{"compound": "GdI4", "space_group": "#12", "method": "DFT-r2SCAN", "V/N [A^3/atom]": 62.2}
{"compound": "Y3GaTe2", "space_group": "#12", "method": "DFT-HSE06", "ΔEf [eV per atom]": -1.30}
{"compound": "ScAg3", "space_group": "#59", "method": "DFT-r2SCAN", "average interband ε2 from 800 to 2500 nm": 29.0, "mean absorption cross section per unit volume of a small sphere in water at wavelengths from 700 to 1350 nm [μm² per μm³]": 6.3, "mean absorption cross section per unit volume of a small sphere in water at wavelengths from 400 to 700 nm [μm² per μm³]": 24.6}
{"compound": "Ti2Cr2C3", "space_group": "C2/m", "method": "DFT-r2SCAN", "modulus of elasticity in shear [GPa]": 138, "Young modulus [GPa]": 335}
{"compound": "NaCl-type scandium monosulphide", "method": "r²SCAN, from the Fermi surface", "directionally averaged Drude plasma energy [eV]": 6.71}
{"compound": "CaFe4O6", "space_group": "#63", "method": "r²SCAN+rVV10", "largest atom-resolved magnetic moment [μB]": 3.51, "magnetic polarization J [T]": 0.00, "ferromagnetic stabilization energy relative to the lowest competing magnetic order [meV per magnetic atom]": -120}
{"compound": "Ni3Sn-type LaAl3", "space_group": "P63/mmc", "method": "DFT-r2SCAN", "modulus of elasticity in shear [GPa]": 42, "Young modulus [GPa]": 103}
{"compound": "Co13Pt3", "space_group": "#187", "method": "DFT-PBEsol", "theoretical band gap Eg [eV]": 0.00}
{"compound": "Li2MnSiS4", "space_group": "#82", "method": "DFT-r2SCAN", "bulk modulus B [GPa]": 45}
{"compound": "Sc4HfN5", "space_group": "#139", "method": "DFT-r2SCAN", "V/N [A^3/atom]": 11.4}
{"compound": "KO3", "space_group": "I4/mcm", "method": "DFT-r2SCAN", "net magnetic moment μ [μB per atom]": 0.00}
{"compound": "TaFeGe", "space_group": "#62", "method": "DFT-r2SCAN", "net magnetic moment μ [μB per atom]": 0.00}
{"compound": "Zn2SnS4 (211) surface", "space_group": "#82", "method": "DFT-r2SCAN", "surface energy [J/m²]": 0.60}
{"compound": "InS", "space_group": "Pnnm", "system": "temperature: 300", "method": "DFT-PBEsol", "κL in the highest-conductivity direction (BTE, PBEsol, 300 K) [W/m-K]": 5.88, "average lattice thermal conductivity of the isotopically pure crystal at 300 K (BTE, PBEsol) [W/m-K]": 4.14, "4ph share of the total scattering rate of heat-carrying phonons in a PBEsol phonon BTE calculation at 300 K [%]": 9.2, "MFP above which phonons contribute half of κL at 300 K from the Boltzmann transport equation with PBEsol [nm]": 52.6, "a-axis lattice thermal conductivity at 300 K (BTE, PBEsol) [W/m-K]": 2.37, "κL along b at 300 K (BTE, PBEsol) [W/m-K]": 4.14}
{"compound": "MnRhAs", "space_group": "#189", "method": "DFT-r2SCAN", "V/N [A^3/atom]": 15.0, "experiment": "volume 15.02 Å³/atom (diffraction)"}
{"compound": "Sr-åkermanite (distrontium magnesium disilicate)", "space_group": "#113", "system": "temperature: 300, mass of: Sr, mass: 137.3", "method": "Boltzmann equation in r²SCAN, with Sr's mass set to 137.3", "average lattice thermal conductivity at 300 K (BTE, r2SCAN) with the atomic mass of one element changed [W/m-K]": 2.50, "largest principal value of the r2SCAN BTE lattice thermal conductivity tensor at 300 K with the mass of one element artificially altered [W/m-K]": 2.79, "smallest principal component of the lattice thermal conductivity tensor at 300 K from the Boltzmann transport equation with r²SCAN and a modified mass for one element [W/m-K]": 1.93, "lattice thermal conductivity anisotropy κ_max/κ_min at 300 K with one element's mass changed (BTE, r2SCAN)": 1.45, "r2SCAN BTE isotope-pure κph at T = 300 K, averaged over directions, with one element assigned a different mass [W/m-K]": 2.53, "average phonon linewidth-to-frequency ratio at 300 K from the r2SCAN Boltzmann transport equation with the mass of one element modified [%]": 3.04}
{"compound": "chalcopyrite MgSiAs2", "space_group": "I-42d", "method": "r²SCAN, quasi-harmonic to first order", "coefficient of linear thermal expansion parallel to c at 300 K from DFT with the r2SCAN functional [10⁻⁶/K]": -2.8}
{"compound": "Li2HfS3", "space_group": "#12", "method": "DFT-r2SCAN", "V/N [A^3/atom]": 17.8}
{"compound": "Nd3MnBi5", "space_group": "P63/mcm", "method": "r²SCAN+rVV10", "modulus of elasticity in shear [GPa]": 18, "Young modulus [GPa]": 50}
{"compound": "RhPt3Bi8", "space_group": "#10", "method": "DFT-r2SCAN", "r2SCAN plasma frequency [eV]": 4.07, "300 K resistivity of 8-nm-wide square nanowires calculated with the r²SCAN functional [micro-ohm cm]": 35.4, "Ziman resistivity ρe-ph at T = 77 K (r²SCAN) [micro-ohm cm]": 3.90, "τ_Drude (300 K, r2SCAN) [fs]": 15.7, "phonon-limited temperature coefficient of resistivity α (r2SCAN, 300 K) [% per K]": 0.344, "resistivity ratio of the least conductive to the most conductive direction at the r2SCAN level": 1.37}
{"compound": "ilmenite cadmium metatitanate", "method": "HSE06, of the electrons alone, at long wavelengths", "birefringence Δn": 0.140, "index of refraction (n)": 2.174}
{"compound": "CaCu2SiSeS3", "space_group": "#8", "method": "DFT-HSE06", "theoretical band gap Eg [eV]": 2.66}
{"compound": "Gd2W4O15", "space_group": "#14", "method": "harmonic phonons (r²SCAN+U, with PBEsol+U's Born charges)", "lowest q = 0 optical phonon wavenumber at the r2SCAN+U level (negative for an unstable mode) [cm⁻¹]": 41, "r2SCAN+U maximum zone-center phonon frequency without the nonanalytic correction [cm⁻¹]": 1008, "lowest phonon frequency at cell-doubling wave vectors (r2SCAN+U, negative if imaginary) [cm⁻¹]": 30, "frequency of the most unstable phonon mode from r²SCAN+U (negative, or 0 if all modes are stable) [cm⁻¹]": 0, "phonon ω_max (r2SCAN+U) [cm⁻¹]": 1010, "centroid of the r2SCAN+U phonon DOS [cm⁻¹]": 375}
{"compound": "Lu4Hf3O12", "space_group": "#2", "system": "temperature: 300", "method": "DFT-r2SCAN", "maximum directional lattice thermal conductivity at 300 K from the Boltzmann transport equation with r2SCAN [W/m-K]": 6.83, "isotopically pure average lattice thermal conductivity at 300 K (r2SCAN, BTE) [W/m-K]": 5.88, "proportion of heat-carrying phonon scattering due to four-phonon interactions in an r2SCAN BTE calculation at 300 K [%]": 4.6, "phonon mean-free-path at a normalised accumulated thermal conductivity of 0.5 at 300 K (Peierls–Boltzmann equation, r²SCAN) [nm]": 63.9, "phononic thermal conductivity κph parallel to the crystallographic a axis at 300 K from the BTE at the r2SCAN level [W/m-K]": 5.84, "phonon thermal conductivity along b at 300 K from r²SCAN Boltzmann transport calculations [W/m-K]": 6.62}
{"compound": "Ba3Ge2B6O16", "space_group": "#2", "method": "the Bethe-Salpeter equation for an X-ray absorption spectrum (on r²SCAN's bands)", "O K-edge XANES first-peak cross section (BSE) [Mb]": 1.59}
{"compound": "LaY3O6", "space_group": "Ia-3", "method": "DFT-r2SCAN", "maximum directional lattice thermal conductivity at 300 K from the Boltzmann transport equation with r2SCAN [W/m-K]": 7.07}
{"compound": "Sc4AsTe3", "space_group": "Cmmm", "method": "DFT-r2SCAN", "electrical resistivity at 300 K [micro-ohm cm]": 45.0}
{"compound": "BaB2Se6", "space_group": "Cmce", "method": "DFT-r2SCAN", "ρ [g/cm³]": 4.55, "formation energy with respect to competing phases [meV atom⁻¹]": 4, "cohesive energy of the solid [eV per atom]": 3.98}
{"compound": "HgCdO2", "space_group": "C2/m", "method": "DFT-r2SCAN", "V/N [A^3/atom]": 16.0, "experiment": "volume 15.04 Å³/atom (diffraction)"}
{"compound": "KBaSb", "space_group": "#189", "method": "r²SCAN+rVV10", "maximum directional lattice thermal conductivity at 300 K from the Boltzmann transport equation with r2SCAN [W/m-K]": 0.95}
{"compound": "Mg2ZnTe3", "space_group": "#44", "method": "DFT-HSE06", "theoretical band gap Eg [eV]": 2.87}
{"compound": "KTmO2", "space_group": "#166", "method": "DFT-r2SCAN", "bulk modulus B [GPa]": 96}